Benchmark for CaYb2O4 (Pnma)

Volume. Calculations give 13.22 Å³/atom with DFT (r2SCAN). In the lab it is 13.38 Å³/atom (diffraction) and 13.37 Å³/atom (diffraction).

Density. Calculations give 8.08 g/cm³ with DFT (r2SCAN). Measurements give 7.97 g/cm³ (CaFe2O4 type, X-ray density, X-ray diffraction).